DFT results

Ti5VIr6 (Immm, No. 71) by PBEsol → cell volume per atom 14.4 Å³ per atom
HfVTa2Ge2 (I4mm) by HSE06 → cell volume per atom 17.2 Å³ per atom
Sc3CoIn (P63/mmc) by r²SCAN → cell volume per atom 20.9 Å³ per atom
Au3InSb2 (I4/mmm, No. 139) by PET-MAD-S 1.6 (machine-learned potential) → cell volume per atom 23.3 Å³ per atom
Ag3Sn (P63/mmc) by r²SCAN → cell volume per atom 18.9 Å³ per atom; vs measured: Ag3Sn (Pmmn): volume 18.49 Å³/atom (diffraction)
CsKSiF6 (F-43m, No. 216) by BLYP → cell volume per atom 19.4 Å³ per atom
Cs2U2O6BrCl (Pm) by MACE-MPA-0 (machine-learned potential) → cell volume per atom 24.9 Å³ per atom
copper peroxide (CuO2) (R-3m, No. 166) by r²SCAN+D3(BJ) → cell volume per atom 9.7 Å³ per atom; vs measured: CuO2 (Fmmm): volume 18.93 Å³/atom (diffraction)
monoclinic nickel tungstate by r²SCAN (remark: not the ground state) → cell volume per atom 10.6 Å³ per atom; vs measured: volume 10.65 Å³/atom (diffraction)
EuAu2Ge2 (I4/mmm, No. 139) by PBEsol → cell volume per atom 20.2 Å³ per atom
lithium antimonide (Li3Sb) (Immm, No. 71) by PBEsol → cell volume per atom 17.1 Å³ per atom; vs measured: Li3Sb (Fm-3m): volume 17.75 Å³/atom (diffraction)
Co4Ni (Immm, No. 71) by PBEsol → cell volume per atom 10.4 Å³ per atom
Ti6O (Cmmm, No. 65) by r²SCAN → cell volume per atom 15.0 Å³ per atom; vs measured: Ti6O (P-31m): volume 15.43 Å³/atom (diffraction)
Sc4Pd2Ag (R-3m, No. 166) by PBEsol → cell volume per atom 19.7 Å³ per atom
Ta2MnAu9 (P4/mmm, No. 123) by PET-OMat-S (machine-learned potential) → cell volume per atom 17.9 Å³ per atom
Y2Ir3Rh (R-3m, No. 166) by SOGGA11 → cell volume per atom 18.0 Å³ per atom
Zr4VIrGa2 (I4/mmm, No. 139) by r²SCAN → cell volume per atom 18.3 Å³ per atom
AuAsS (Pca21, No. 29) by HSE06+D3 → cell volume per atom 21.9 Å³ per atom
BaCu2PdO4 (Ama2, No. 40) by PBEsol → cell volume per atom 12.5 Å³ per atom
Mg2TiAu3 (P4/mmm, No. 123) by PBEsol → cell volume per atom 17.1 Å³ per atom
NaAgCd2In2S6 (Pm, No. 6) by r²SCAN → cell volume per atom 25.6 Å³ per atom
MnIr3 (P-6m2, No. 187) by PBEsol → cell volume per atom 13.2 Å³ per atom
UTcC2 (Pnma, No. 62) by r²SCAN → cell volume per atom 12.1 Å³ per atom
GaAlInN3 (Cc, No. 9) by MACE-MPA-0+D3(BJ) (machine-learned potential) → cell volume per atom 12.3 Å³ per atom